First-principles data

HSE06 run on Ga3AlN4 (space group C2/m), on the lattice of Sc3AlN4 finished: calculated band gap = 1.30 eV; vs experiment: Ga3AlN4 (alloy, P63mc): band gap = 3.95 eV (film, 106 nm, 300 K, spectroscopic ellipsometry)
r²SCAN run on Sn3Si5C4Ge4 (space group P3m1), at 5 GPa finished: mean atomic volume = 16.9 Å³/atom
LDA run on alpha-GeSe, -1.5% uniaxial strain along [001] (remark: doubtful: it relaxed to a cell whose proportions differ from the given one's by over 8%) finished: strain energy E_s = 0.411 meV per atom, uniaxial stress (tension positive) = -0.366 GPa
PET-OMat-S (machine-learned potential) run on SrAg2As2 (space group P4/nmm) finished: bulk modulus B_0 = 62 GPa
PET-MAD-S 1.6+D3(BJ) (machine-learned potential) run on InGa2Al2P5 (space group Cm) finished: mean atomic volume = 21.0 Å³/atom
revTPSS run on TiCrN2 (space group P4/mmm), on the lattice of TiMoN2 finished: magnetic moment per atom = 0.63 μB/atom
GGA-PBEsol run on WMo6 (space group Fmmm), +2.25% biaxial strain in the (001) plane, other dimensions held finished: mean nearest-neighbour distance = 2.734 Å, smallest first-neighbour distance of molybdenum = 2.732 Å, largest Mo–ligand distance in the first coordination shell = 2.775 Å
GGA-PBEsol run on GaAlInP3 (space group P1) finished: formation energy = -0.38 eV per atom
GGA-PBE run on Mg3HgZn2O6 (space group P3m1) (remark: doubtful: it includes the strain energy of another functional's geometry) finished: formation energy = -1.80 eV per atom
r²SCAN run on SnGe3Si2N8 (space group Pm), +3.6% biaxial strain in the (001) plane, other dimensions held finished: mean nearest-neighbour distance = 1.826 Å, smallest first-neighbour distance of tin = 1.965 Å, largest Sn–ligand distance in the first coordination shell = 2.030 Å
GGA-PBEsol run on TiSi4C5 (space group I-4m2) (remark: doubtful) finished: electron effective mass m* = 1.43 m0
SevenNet-0 (machine-learned potential) run on Lu2Pt8GaSb (space group R3m), at 20 GPa finished: mean atomic volume = 16.7 Å³/atom
GGA-PBE run on Li4Sr (space group P63/mmc), -1.2% uniaxial strain along [0001] finished: mean atomic volume = 27.3 Å³/atom
PBE+D3(BJ) run on CdSnS2 (space group R3m), +1.5% uniaxial strain along [1-100] finished: electron effective mass m* = 0.63 m0
LDA run on Ge2ZrTiO6 (space group P4mm) (remark: without LO-TO splitting) finished: highest phonon wavenumber at q = 0 (without LO–TO splitting) = 884 cm⁻¹
r²SCAN+D3(BJ) run on GaAl4Sb5 (space group R3m) (remark: without LO-TO splitting) finished: highest phonon wavenumber at q = 0 (without LO–TO splitting) = 336 cm⁻¹